Computed values

BiTeI (#62)
functional: HSE06 hybrid DFT
calculated band gap: 1.7 eV
experiment: BiTeI (trigonal polar layered, P3m1): band gap 0.36 eV (optical spectroscopy)